1. delta′-NbN (space group P63/mmc): DFT (r2SCAN) frequency of the lowest Γ-point optical mode (negative values denote imaginary frequencies) 173.5 cm^-1
2. SrZr3O6 (space group R32): MACE-MPA-0 (machine-learned potential) frequency of the lowest Γ-point optical mode (negative values denote imaginary frequencies) -181.0 cm^-1
3. Fe3Pd (space group Fm-3m): PET-OMat-S (machine-learned potential) frequency of the lowest Γ-point optical mode (negative values denote imaginary frequencies) 194.4 cm^-1
4. lithium zinc phosphide (LiZnP) (space group F-43m): DFT-LDA frequency of the lowest Γ-point optical mode (negative values denote imaginary frequencies) 246.5 cm^-1
5. Ni2Fe3Re3 (space group Amm2): MACE-MPA-0 (machine-learned potential) frequency of the lowest Γ-point optical mode (negative values denote imaginary frequencies) 88.09 cm^-1
6. cubic K3Sb (space group Fm-3m): PET-OMAD-S (machine-learned potential) frequency of the lowest Γ-point optical mode (negative values denote imaginary frequencies) 59.78 cm^-1
7. Na6CSe (space group R-3m): PET-OMat-S (machine-learned potential) frequency of the lowest Γ-point optical mode (negative values denote imaginary frequencies) -39.71 cm^-1
8. BaFCl (space group P4/nmm), on the lattice of PbFCl: DFT (PBE) frequency of the lowest Γ-point optical mode (negative values denote imaginary frequencies) 81.73 cm^-1
9. HfPbCSn (space group P3m1): SevenNet-0 (machine-learned potential) frequency of the lowest Γ-point optical mode (negative values denote imaginary frequencies) -28.47 cm^-1
10. rutile germanium(IV) oxide, under uniaxial strain of +2% in the [100] direction, other dimensions fixed: DFT (PBEsol) frequency of the lowest Γ-point optical mode (negative values denote imaginary frequencies) 161.2 cm^-1, average ε_∞ 4.508, direction-averaged n(0) 2.123; vs experimental value: unstrained GeO2 (P42/mnm): electronic permittivity 4.4 (along c); unstrained GeO2 (crystalline, 6-coordinated Ge, P42/mnm): refractive index 2.016 (at 589 nm, mean over crystal directions if anisotropic)
11. 1T-titanium(IV) selenide (space group P-3m1), under biaxial strain of +1.6% in the (0001) plane: DFT-LDA frequency of the lowest Γ-point optical mode (negative values denote imaginary frequencies) 142.4 cm^-1
12. hexagonal lanthanum sesquioxide: DFT (PBEsol) frequency of the lowest Γ-point optical mode (negative values denote imaginary frequencies) 103.9 cm^-1, average ε_∞ 4.871, direction-averaged n(0) 2.207, birefringence (n_e − n_o) -0.014; vs experimental value: electronic permittivity 4 (refractive index squared), refractive index 2.03 (at 589 nm, only one index listed)
13. platinum disulphide (PtS2) (space group P-3m1): PBE+D3(BJ) frequency of the lowest Γ-point optical mode (negative values denote imaginary frequencies) 292.3 cm^-1
14. MgNaAs (space group P4/nmm): revPBE+D3(BJ) frequency of the lowest Γ-point optical mode (negative values denote imaginary frequencies) 108.0 cm^-1
15. HgCd2S3 (space group P3m1), (0001)-plane biaxial strain: +2%, cell clamped out of plane: Stillinger-Weber (force field) frequency of the lowest Γ-point optical mode (negative values denote imaginary frequencies) 59.80 cm^-1
16. CuMgO2 (space group R-3m): MACE-MPA-0 (machine-learned potential) frequency of the lowest Γ-point optical mode (negative values denote imaginary frequencies) 151.5 cm^-1
17. Ti2CO2 (space group I-4m2), at p = 3 GPa: DFT (PBEsol) frequency of the lowest Γ-point optical mode (negative values denote imaginary frequencies) 155.9 cm^-1
18. stannous sulfide (SnS), two-dimensional (2D) nanosheet, uniaxial strain of +3.2% parallel to the shortest primitive vector, no Poisson relaxation: DFT (PBEsol) frequency of the lowest Γ-point optical mode (negative values denote imaginary frequencies) 34.42 cm^-1
19. AlCu2Pt (space group Cmmm): EAM (force field) (remark: doubtful: it relaxed to a cell whose proportions differ from the given one's by over 8%) frequency of the lowest Γ-point optical mode (negative values denote imaginary frequencies) 70.12 cm^-1
20. ordered Si0.625Ge0.375 (space group P-43m), at p = 2 GPa: PET-MAD-S 1.6 (machine-learned potential) frequency of the lowest Γ-point optical mode (negative values denote imaginary frequencies) 108.8 cm^-1
21. In4NP2As (space group R3m): DFT (PBE) frequency of the lowest Γ-point optical mode (negative values denote imaginary frequencies) 36.01 cm^-1
22. VWO4 (space group Cmmm): CHGNet 0.3.0 (machine-learned potential) (remark: doubtful: it relaxed to a cell whose proportions differ from the given one's by over 8%) frequency of the lowest Γ-point optical mode (negative values denote imaginary frequencies) -40.64 cm^-1
23. hafnium(IV) selenide (HfSe2) (space group P2_1/c), under biaxial strain of -2% in the (100) plane: DFT (PBE) frequency of the lowest Γ-point optical mode (negative values denote imaginary frequencies) 50.68 cm^-1
24. Ge2Bi2S2Te3 (space group Cm): PET-OMat-S (machine-learned potential) frequency of the lowest Γ-point optical mode (negative values denote imaginary frequencies) -144.1 cm^-1